Calculated properties

Au2Se (Pn-3m) by r²SCAN+rVV10 → formation energy from the elements 0.1 eV/atom
monoclinic LiNbO3 (lithium niobate) (C2/c, monoclinic) by PBE → formation energy from the elements -2.5 eV/atom [experimental value: LiNbO3 (hexagonal, R3c): formation enthalpy = -1365.2 kJ/mol (298 K)]
rhombohedral NiCrO2 (R-3m, rhombohedral) by r²SCAN+U → formation energy from the elements -1.6 eV/atom
Rb2MgBeF6 (Fm-3m) by PBE → formation energy from the elements -3.0 eV/atom
monoclinic Na4Cu3MnO10(O2) (Cm, monoclinic) by r2SCAN → formation energy from the elements -1.1 eV/atom
rhombohedral Cs7Th6Cl31 (R-3, rhombohedral) by r2SCAN → formation energy from the elements -2.5 eV/atom
tetragonal ZnCl2 (zinc chloride) (P42/nmc, tetragonal) by r2SCAN → formation energy from the elements -1.4 eV/atom [experimental value: ZnCl2 (Pna21): formation enthalpy = -415.1 kJ/mol (at 298 K)]
triclinic SiOCl2 (P-1, triclinic) by r²SCAN+D4 → formation energy from the elements -2.1 eV/atom
Re2BeSi3 (C2) by r2SCAN → formation energy from the elements -0.4 eV/atom
tetragonal LaAlN2 (P4/nmm, tetragonal) by r²SCAN+rVV10 → formation energy from the elements -1.6 eV/atom
cubic YPtSn (F-43m, cubic) by r2SCAN → formation energy from the elements -1.1 eV/atom
orthorhombic BaCo2S3 (Cmcm, orthorhombic) by r2SCAN → formation energy from the elements -1.1 eV/atom
tetragonal Ba3In2O5Te (P4/mmm, tetragonal) by HSE06 → formation energy from the elements -2.1 eV/atom
trigonal ThHf2Te6 (P-31m, trigonal) by r²SCAN+rVV10 → formation energy from the elements -1.1 eV/atom
orthorhombic AlAs (aluminum arsenide) (Pbam, orthorhombic) by r²SCAN+rVV10 → formation energy from the elements -0.6 eV/atom [experimental value: AlAs (F-43m): formation enthalpy = -27.8 kcal/mol (298 K)]
LiMnCrF6 (P312) by r2SCAN → formation energy from the elements -3.1 eV/atom